DFT results

| Compound | Space group | System | lab value | Method | Remark | Result |
|---|---|---|---|---|---|---|
| GaSb | - | - | highest zone-centre phonon 225.6 cm⁻¹ (zinc blende, Raman scattering) | r2SCAN | without LO-TO splitting | maximum zone-center phonon frequency (no LO-TO splitting) 221 1/cm |
| TlI | - | ultrathin sheet, +0.5% biaxial strain in its plane | - | r2SCAN | without LO-TO splitting | maximum zone-center phonon frequency (no LO-TO splitting) 89 1/cm |
| PdNiTe4 | P2/m | +1.5% biaxial strain in the (001) plane | - | PBE+D3(BJ) | - | calculated electronic band gap 0.00 eV |
| InGaAlP3 | P3m1 | - | - | HSE06@PBE | - | calculated electronic band gap 1.96 eV |
| Fe2SbTe | P-6m2 | +0.8% uniaxial strain along [0001] | - | PBEsol | - | average DOS within approximately ±0.2 eV of the Fermi level 0.805 states/eV per atom; mean magnitude of the group velocity on the Fermi surface 3.383 10⁵ m/s; DOS spin polarization near E$_{F}$ -20.38 %; maximum local spin moment 1.229 Bohr magnetons; total energy per atom referenced to zero strain 0.698 meV atom⁻¹; axial stress under uniaxial loading (tensile positive) 1.511 GPa |
| PbCdSSe | R3m | +3% biaxial strain in the (11-20) plane, other dimensions held | - | HSE06@PBE | - | calculated lowest direct band-gap energy E$_{dir}$ 1.420 eV |
| bridgmanite (MgSiO$_{3}$) | - | -0.75% uniaxial strain along [100] | unstrained MgSiO3 (Pnma): volume 8.12 Å³/atom (diffraction) | rigid-ion Morse (force field) | - | atomic volume 8.7 Å³ per atom |
| hexagonal NbMoN$_{2}$ | P$\bar{6}$m2 | - | - | PBE | doubtful: it includes the strain energy of another functional's geometry | formation energy -0.80 eV atom⁻¹ |
| monoclinic ordered Hf$_{0.25}$Ti$_{0.75}$S$_{2}$ | Cm | - | - | r²SCAN+D3(BJ) | - | harmonic mean of the directional hole effective masses 0.920 mₑ |
| cubic HfFe$_{2}$ | Fd$\bar{3}$m | - | - | PBEsol | - | average DOS within approximately ±0.2 eV of the Fermi level 0.815 states/eV per atom; DOS spin polarization near E$_{F}$ -4.48 %; maximum local spin moment 1.721 Bohr magnetons |
| hexagonal ordered W$_{0.5}$Mo$_{0.5}$Se$_{2}$ | P$\bar{6}$m2 | - | - | PBEsol | doubtful: it includes the strain energy of another functional's geometry | formation energy -0.62 eV atom⁻¹ |
| 1T-CrS$_{2}$ | - | - | - | HSEsol | - | calculated electronic band gap 0.00 eV |
| Cs2AlGaS4 | C2 | +2.4% biaxial strain in the (001) plane | - | MS2 | - | calculated lowest direct band-gap energy E$_{dir}$ 3.697 eV |
| rhombohedral MoCoNiSi$_{3}$ | R3m | +0.8% biaxial strain in the (0001) plane | - | PBEsol | - | calculated electronic band gap 0.00 eV |
| monoclinic ordered Ta$_{1.5}$Nb$_{1.5}$CN$_{2}$ | Cm | at 5 GPa | - | r2SCAN | - | average DOS within approximately ±0.4 eV of the Fermi level 0.323 states/eV per atom |
| CoNi3Si4 | R3 | +2% uniaxial strain along [0001], other dimensions held | - | rev-vdW-DF2 | - | average DOS within approximately ±0.2 eV of the Fermi level 0.305 states/eV per atom |
| rhombohedral ordered InGa$_{0.5}$Al$_{0.5}$O$_{3}$ | R3 | - | - | LDA | doubtful: it includes the strain energy of another functional's geometry | formation energy -2.46 eV atom⁻¹ |
| WSeTe | - | sheet | - | r2SCAN | - | calculated electronic band gap 1.42 eV |
| normal spinel MgIn$_{2}$S$_{4}$ | - | - | - | r2SCAN | without LO-TO splitting | maximum zone-center phonon frequency (no LO-TO splitting) 357 1/cm |
| Zn2STe | P-4m2 | - | - | PBE+D3 | - | atomic volume 23.7 Å³ per atom |
| rhombohedral ordered LiTa$_{0.5}$Nb$_{0.5}$O$_{3}$ | R3 | - | - | PBEsol | - | atomic volume 10.5 Å³ per atom |
| monoclinic ordered CsGeCl$_{1.5}$Br$_{1.5}$ | Cm | at 2 GPa | - | r²SCAN+D3(BJ) | - | calculated lowest direct band-gap energy E$_{dir}$ 0.346 eV |
| orthorhombic Fe$_{2}$Ga | Cmmm | at 12 GPa | - | PBEsol | - | length of lattice vector a 3.960 Å; unit-cell edge length b 6.866 Å; unit-cell parameter c 2.455 Å; calculated density 9.027 g/cm^3; avg. NN distance r$_{NN}$ 2.340 Å; shortest center-to-vertex distance in the Ga coordination polyhedron 2.455 Å |
| hexagonal Co$_{5}$Cu$_{3}$ | P$\bar{6}$m2 | - | - | PBE | - | magnetization M 1.01 μB/atom |